Calculated properties

* iron diantimonide in Pnnm: MACE-MPA-0 (machine-learned potential) cell volume per atom 20 Å³/atom [measured: volume = 20.32 Å³/atom (diffraction)]
* fcc gold: LAK cell volume per atom 19 Å³/atom [measured: volume = 16.96 Å³/atom (diffraction)]